## orthorhombic Mg₂Cu in Cmce, NSP calculation
r2SCAN results
energy of formation: 0.05 eV/atom
experiment: Mg2Cu (Fddd): formation enthalpy = -29 kJ/mol (by calorimetry)